## ZrSr6O8 in Fm-3m, #225, +1.5% strain applied along the [111] axis
CAM-B3LYP results
calculated minimum direct energy gap: 8.293 eV

## ZnMg2BeS4 in P-42m, #111
r2SCAN meta-GGA results
static relative permittivity: 7.4

## Zr2FePd in P4/mmm
HSE06 hybrid DFT results
DOS within ~0.4 eV of E_F: 0.619 states/eV per atom
degree of spin polarisation around E_F: -5.07 %
maximum spin magnetic moment on a single atom: 2.867 μ_B

## K2H6GeO6 in R-3, #148
HSE06 hybrid DFT results
calculated minimum direct energy gap: 6.272 eV

## BaAlGaB2O7 in R3
r2SCAN+D3(BJ) results
remark: doubtful
m_h* (harmonic average over directions): 5.682 mₑ

## TiWS2Se2 in R3m, #160
rVV10 results
ΔH_f: -0.89 eV per atom

## Hg2Au3 in I4/mmm, #139
DFT (PBEsol) results
remark: without LO-TO splitting
maximum zone-center phonon frequency (no LO-TO splitting): 125 1/cm

## RuGe2 in C2/m, #12, +0.5% strain applied along the [100] axis
HSE06 hybrid DFT results
remark: doubtful
calculated E_g: 0.29 eV

## AgLuSSe in R-3m, #166, ε_biax = -3% in the (11-20) plane
r2SCAN meta-GGA results
lowest zone-center optical phonon frequency (negative if imaginary): 45.46 1/cm
average ε_∞: 7.653
n_∞ (orientational average): 2.766

## ordered Hf1.5Ti0.5CN in P4/mmm, #123
DFT (PBEsol) results
remark: without LO-TO splitting
maximum zone-center phonon frequency (no LO-TO splitting): 690 1/cm

## PdMoTi2 in P4/mmm, #123
LAK results
DOS within ~0.2 eV of E_F: 0.669 states/eV per atom
average band velocity magnitude at E_F: 3.545 10⁵ m/s

## FeSc in Pm-3m, #221
r2SCAN meta-GGA results
remark: doubtful
mean atomic volume: 17.0 Å3/atom

## ordered Mg0.5Zn0.5SiSbP in C2, #5
N12 results
mean atomic volume: 23.1 Å3/atom

## B2 barium telluride, at 1.5 GPa
DFT (PBEsol) results
mean atomic volume: 34.7 Å3/atom
measured: BaTe (Fm-3m) at ambient pressure: volume 42.62 Å³/atom (diffraction)

## Ga2AlCo2 in P-3m1, #164
r2SCAN meta-GGA results
theoretical density: 7.093 g/cm³
mean nearest-neighbor separation: 2.403 angstrom
lattice parameter a: 3.991 angstrom
c-axis length: 4.824 angstrom
mean distance between the gallium site and the 11 closest atoms: 2.646 angstrom

## Cs2Ag2SiC3 in Pmm2
r2SCAN meta-GGA results
remark: doubtful: the cell and its end members may not have kept one structure
E_mix (ref. CsAgC2 and CsAgSi2, both P42/mmc): 140.0 meV/atom

## Cu3Sn in I4/mmm
DFT-LDA results
remark: doubtful: it includes the strain energy of another functional's geometry
ΔH_f: 0.03 eV per atom
measured: Cu3Sn (orthorhombic Cu3Ti type, Pmmn): formation enthalpy -32.8 kJ/mol

## Mg2SeCl2 in P-3m1, #164
DFT-LDA results
m_h* (harmonic average over directions): 0.479 mₑ

## SnTiZrSe6 in P3m1, #156
rVV10 results
ΔH_f: -0.87 eV per atom

## ordered In0.2Al0.8P0.8As0.2 in R3m, #160, -2% strain applied along the [1-100] axis
r2SCAN meta-GGA results
lowest zone-center optical phonon frequency (negative if imaginary): 50.60 1/cm
average ε_∞: 7.860
n_∞ (orientational average): 2.804

## H4CuO2Br2 in C2/m, #12
PBEsol+U results
remark: not the ground state
calculated E_g: 1.46 eV

## TaNbGe in Fmmm, on the lattice of TaNbSi
WC results
DOS within ~0.2 eV of E_F: 0.691 states/eV per atom

## GaAgSSe in I212121, #24
r2SCAN meta-GGA results
lowest zone-center optical phonon frequency (negative if imaginary): 14.76 1/cm

## InZrSeS in R3m, #160
optB88-vdW results
mean atomic volume: 24.7 Å3/atom